Q: What does r2SCAN+rVV10 give for the (201̄) surface plane of Li₄In₆Se₁₁ (C2)?
A: The surface energy γ is 0.48 J/m².

Task: estimate the r²SCAN result for AuCd-type MoIr.
Answer: E_f -0.34 eV atom⁻¹

Q: What does r²SCAN give for γ''-NbNi₃?
A: The E_f is -0.27 eV atom⁻¹.
When NbNi3 (Pmmn) is measured, the formation enthalpy is -130 kJ/mol (give or take 0.049, by calorimetry).

Q: What does r2SCAN+rVV10 give for NaTa₂In (P4/nmm)?
A: The density is 9.40 g/cm3, the energy relative to the most stable decomposition products is 168 meV atom⁻¹, the cohesive energy is 5.07 eV atom⁻¹ and the density of states at the Fermi level is 0.73 per eV per atom.

Task: estimate the r²SCAN result for Fe₂CoSn (Cmcm).
Answer: E_f 0.06 eV atom⁻¹

Q: What does r²SCAN give for the (010) surface of Zr4W3Re5 (Pm)?
A: The surface energy γ is 3.06 J/m².

Task: estimate the r2SCAN+rVV10 result for Al₁₂C₅S₈ (I4̄).
Answer: density 2.64 g/cm3 and cohesive energy 5.15 eV atom⁻¹

Task: estimate the r2SCAN+U result for BeV₂O₆ (C2/c).
Answer: volume expansion upon Li insertion -2.0 %, mean lithium intercalation potential 2.82 V, energy above competing phases after full Li insertion 86 meV atom⁻¹, moles of Li atoms taken up per mole of host formula units 1 and average binding energy of interstitial Li 2.82 eV

Q: What does r²SCAN give for the (100) surface plane of NaThPd₆ (P4/mmm)?
A: The vacuum work function is 3.53 eV.

Q: What does HSE give for TaW₅TcO₂₁ (P1)?
A: The calculated min. direct gap is 2.58 eV.

Q: What does r²SCAN give for Zr₂Ta₂PbSnC₃ (P3m1)?
A: The magnetic moment is 0.00 μB per atom.

Task: estimate the r²SCAN result for the (101) surface plane of CuAl₃PN₅ (C222₁).
Answer: E_vac − E_VBM 4.49 eV